Hf₂ZrS₆ (C2/m), freestanding sheet, 2 monolayers by PBE0@PBE → computed band gap 2.6 eV
ScGaAlN₃ (010) (Imm2), 6.6 Å thin film by PBE → computed band gap 1.9 eV
LiNbO3-type magnesium metasilicate (11-20), 9.8 Å thin film by PBEsol → computed band gap 3.2 eV; vs observed: bulk MgSiO3 (enstatite, Pbca): band gap = 8.8 eV (300 K, normal-incidence specular reflectance)
ordered In₀.₄Ga₀.₆As (C2) by PBE0@PBE → computed band gap 1.3 eV; vs observed: In0.4Ga0.6As (alloy, F-43m): band gap = 0.9 eV (polycrystal, direct, n-type, extrapolated to 0 K, optical absorption)
wurtzite cadmium(II) sulfide by HSE06@PBE → computed band gap 2.0 eV; vs observed: band gap = 2.42 eV
Ga2O3 (R-3), (11-20) surface, 5.1 Å film by HSE06@PBE → computed band gap 3.7 eV; vs observed: bulk Ga2O3 (beta, monoclinic, C2/m): band gap = 4.6 eV (powder, 300 K, diffuse reflectance)
orthorhombic germanium(II) selenide, freestanding sheet, 2 monolayers by rev-vdW-DF2 → computed band gap 1.0 eV; vs observed: GeSe (Pnma): band gap = 1.26 eV (nanostructure, 4 layers, diffuse reflectance)
WMo, (100) film, about 8 Å thick, with Nb for the outermost Mo by PBE → computed band gap 0.0 eV
calcite calcium carbonate (R-3c) by PBE0@PBE → computed band gap 7.9 eV
MgHg2Te3 (I-4m2), (100) surface, 9.2 Å film by LAK → computed band gap 1.3 eV
WMoS4 (C2/m), sheet, 1 layer by optB86b-vdW → computed band gap 1.8 eV; vs observed: WMoS4 (alloy, P63/mmc): band gap = 2.2 eV (1 layer, 300 K, scanning tunnelling spectroscopy)
ReMoO6 (P4/mmm) by PBE+U → computed band gap 0.0 eV
scandium orthoaluminate (R32) by PBE → computed band gap 4.4 eV
molybdenum tetraphosphide (001) (C2/c), 11.0 Å thin film by LDA → computed band gap 0.0 eV
Pb₅SnO₆ (Pm) by PBE0@PBE → computed band gap 2.3 eV
ZrGa₃ (100) (I4/mmm), 9.7 Å thin film by PBEsol → computed band gap 0.0 eV